Computed values

Formula & Space group & Case & Functional & Cell volume per atom [Å3/atom] & measured \\
\hline
rhombohedral NaSbTe$_{2}$ & R-3m & - & PET-OMat-S (machine-learned potential) & 32 & - \\
rock-salt sodium fluoride & Fm-3m & - & DFT (PBE) & 13 & volume = 12.44 Å³/atom (303 K, diffraction) \\
LaRu3Si2 & P6/mmm & started as P6/mmm & SevenNet-0 (machine-learned potential) & 17 & LaRu3Si2 (P63/m): volume = 16.55 Å³/atom (diffraction) \\
rhombohedral LiGeSi & R3m & - & PET-OMAD-S (machine-learned potential) & 18 & - \\